First-principles data

Crystal  Space group  System  Method  Remark  Result  experiment
orthorhombic Cr1 Ti2  Cmcm  under uniaxial strain of +2.4% in the [010] direction, other dimensions fixed  r2SCAN meta-GGA  without LO-TO splitting  highest optical phonon frequency at Γ 273 cm-1  -
monoclinic As1 Ca1 N4 P1  Cc  -  HSE06 hybrid DFT  doubtful: it includes the strain energy of another functional's geometry  mixing enthalpy with respect to Cc CaP₂N₄ and Cc CaAs₂N₄ 12.8 meV/atom  -
RbAgSnCl6  P312  -  r2SCAN meta-GGA  without LO-TO splitting  highest optical phonon frequency at Γ 297 cm-1  -
2H-WSe2  P63/mmc  at 1.5 GPa  r2SCAN+D3(BJ)  -  wavenumber of the lowest-lying optical phonon at the Brillouin zone centre (negative if imaginary) 27.00 cm-1; average κL at 300 K 41.65 W/m-K; phonon thermal conductivity perpendicular to the c-axis at 300 K 59.82 W/m-K; c-axis component of the lattice thermal conductivity tensor at 300 K 5.320 W/m-K; Tr(κL)/3 at 300 K with zero isotopic mass variance 45.19 W/m-K  WSe2 (P63/mmc) at ambient pressure: thermal conductivity 2 W/(m K) (along c, bulk), thermal conductivity 40 W/(m K) (in the basal plane, 295 K, time-domain thermoreflectance), thermal conductivity 2.2 W/(m K) (along c, 295 K, time-domain thermoreflectance)